Simulation summary

In2AlN3 (space group P-3m1), (11-20) surface, 6.3 Å film by PET-OMat-S (machine-learned potential) => specific surface energy 1.3 J m⁻²
Ba2AlNbO6 (space group P4/mmm), neutral O vacancy (next to 2 Al), 40-atom cell, from the pure elements by MACE-MPA-0 (machine-learned potential) => defect formation energy 3.4 eV
PdBa2Te (space group No. 74) by PET-OMAD-S+D3(BJ) (machine-learned potential) => Debye temperature from elastic constants 160.6 K
sulphotsumoite (Bi3Te2S) by r2SCAN+D3(BJ) => lattice constant a 4.324 Å, lattice parameter c 23.78 Å [observed: a = 4.316, c = 23.43 Å (X-ray diffraction)]